DFT results

Task: estimate the r2SCAN+rVV10 result for FrHg2F7 (Cmmm).
Answer: net magnetic moment μ 0.00 μ_B/atom

Task: estimate the r2SCAN result for the Co-Pt compound CoPt (No. 166).
Answer: net magnetic moment μ 1.11 μ_B/atom
As measured, CoPt (CuAu type, P4/mmm) has a saturation moment per atom of 1 μB (0 K, ordered state).

Q: What does r2SCAN give for the Zr-Fe-Al compound Zr4Fe2Al5 (No. 10)?
A: The net magnetic moment μ is 0.26 μ_B/atom.

Task: estimate the r2SCAN+rVV10 result for cesium plutonium chloride (Cs2Pu2Cl7) (No. 65).
Answer: net magnetic moment μ 1.00 μ_B/atom

Q: What does r2SCAN give for LaAcFeN3 (P21/m)?
A: The net magnetic moment μ is 0.00 μ_B/atom.

Q: What does r2SCAN+U give for Cs2KWF6 (R-3m)?
A: The net magnetic moment μ is 0.30 μ_B/atom.

Task: estimate the r2SCAN result for magnesium plutonium osmium oxide (Mg2PuOsO8) (No. 65).
Answer: net magnetic moment μ 0.00 μ_B/atom

Task: estimate the r2SCAN+U result for Co3O2F4 (P21/c).
Answer: net magnetic moment μ 0.00 μ_B/atom

Q: What does r2SCAN give for the Sc-Fe-Ag compound Sc8FeAg2 (No. 12)?
A: The net magnetic moment μ is 0.00 μ_B/atom.

Q: What does r2SCAN give for Li2Cr2TiS6 (C2/m)?
A: The net magnetic moment μ is 0.00 μ_B/atom.

Task: estimate the r2SCAN+rVV10 result for Rb2VPoSe2 (C2/m).
Answer: net magnetic moment μ 0.00 μ_B/atom

Q: What does r2SCAN give for the Y-Ti-Zn compound YTiZn2 (No. 123)?
A: The net magnetic moment μ is 0.00 μ_B/atom.

Q: What does r2SCAN+U+rVV10 give for thallium manganese iron chloride (TlMnFe2Cl8) (No. 1)?
A: The net magnetic moment μ is 0.33 μ_B/atom.

Q: What does r2SCAN+rVV10 give for K2MnZr2Se6 (C2/m)?
A: The net magnetic moment μ is 0.00 μ_B/atom.

Task: estimate the r2SCAN+U result for LiTi2O4 (P2/m).
Answer: net magnetic moment μ 0.07 μ_B/atom

Q: What does r2SCAN+rVV10 give for lithium lead cerium selenide (LiPbCeSe3) (No. 11)?
A: The net magnetic moment μ is 0.00 μ_B/atom.

Q: What does r2SCAN give for Ag2MgAsS4 (I-4)?
A: The net magnetic moment μ is 0.10 μ_B/atom.

Q: What does r2SCAN give for the Ni-Pd-Cu compound Ni2PdCu (No. 123)?
A: The net magnetic moment μ is 0.40 μ_B/atom.

Q: What does r2SCAN give for LaMnSi2 (Pnma)?
A: The net magnetic moment μ is 0.00 μ_B/atom.
In experiments on LaMnSi2 (Cmcm), the net moment is 0.45 μB/atom (extrapolated to infinite field, at 4.2 K, by magnetic measurements, on a polycrystal).

Q: What does r2SCAN+U give for rubidium barium manganese fluoride (RbBa2Mn2F11) (No. 139)?
A: The net magnetic moment μ is 0.00 μ_B/atom.

Q: What does r2SCAN+U give for Ba3Ce2O5F2 (No. 139)?
A: The net magnetic moment μ is 0.00 μ_B/atom.

Task: estimate the r2SCAN result for the Hf-Co-In-Sn compound Hf4Co2In4Sn (No. 10).
Answer: net magnetic moment μ 0.00 μ_B/atom

Task: estimate the r2SCAN+U result for Mo2O2(PO4)(P2O7) (No. 9).
Answer: net magnetic moment μ 0.06 μ_B/atom

Q: What does r2SCAN+rVV10 give for LiNp2I8 (P-1)?
A: The net magnetic moment μ is 0.64 μ_B/atom.

Task: estimate the r2SCAN result for Li2ScIrO6 (P21/c).
Answer: net magnetic moment μ 0.00 μ_B/atom

Q: What does r2SCAN+U give for calcium gallium vanadium oxide (CaGa2VO6) (No. 15)?
A: The net magnetic moment μ is 0.00 μ_B/atom.

Task: estimate the r2SCAN+rVV10 result for sodium lead plutonium chloride (Na2PbPuCl8) (No. 10).
Answer: net magnetic moment μ 0.33 μ_B/atom

Q: What does r2SCAN give for lithium titanium fluoride (Li3TiF8) (No. 63)?
A: The net magnetic moment μ is 0.08 μ_B/atom.

Q: What does r2SCAN give for Li7IrO6 (R3)?
A: The net magnetic moment μ is 0.00 μ_B/atom.

Q: What does r2SCAN give for the Zr-Nb-Mn compound ZrNb3Mn8 (No. 8)?
A: The net magnetic moment μ is 0.00 μ_B/atom.

Task: estimate the r2SCAN+U result for actinium bismuth nickel oxide (Ac2BiNiO6) (No. 12).
Answer: net magnetic moment μ 0.11 μ_B/atom

Task: estimate the r2SCAN+U result for silver copper iron fluoride (AgCuFeF6) (No. 15).
Answer: net magnetic moment μ 0.00 μ_B/atom